DFT results

rutile chromium(IV) oxide [P42/mnm, No. 136] | hybrid DFT (HSE06) (remark: not the ground state; doubtful) | calculated minimum direct band gap 1.445 eV
ScAlN2 [I41/amd, No. 141] | hybrid DFT (HSE06) | calculated minimum direct band gap 2.199 eV
SrNbNO2 [I4cm, No. 108], uniaxially strained by +1% along [110], zero transverse strain | DFT (r2SCAN) | calculated minimum direct band gap 1.870 eV [measured: unstrained SrNbNO2 (alloy, I4/mcm): band gap 1.9 eV (optical absorption edge)]
chalcopyrite beryllium silicon nitride, under an applied pressure of 2.5 GPa | hybrid DFT (HSE06) | calculated minimum direct band gap 4.890 eV
CuAu-ordered GaAlN2, applied [100]–[001] shear of +3.38% | hybrid DFT (HSE06) | calculated minimum direct band gap 4.144 eV | E_strained − E_unstrained 6.858 meV/atom | shear stress 5.987 GPa
K3NaMoWO8 [P3m1, No. 156], uniaxially strained by +1% along [11-20], zero transverse strain | hybrid DFT (HSE06) (remark: doubtful: the cells may differ in a second way, such as a distortion that only some of them made, so their differences needn't come from the stated change) | calculated minimum direct band gap 6.368 eV | E_strained − E_unstrained 0.144 meV/atom | σ (uniaxial, tension positive) 0.308 GPa
Sc3In3HfSe8 [R-3m, No. 166] | HLE16 | calculated minimum direct band gap 0.440 eV
In3Ga5P8 [R3m, No. 160] | hybrid DFT (HSE06) | calculated minimum direct band gap 1.694 eV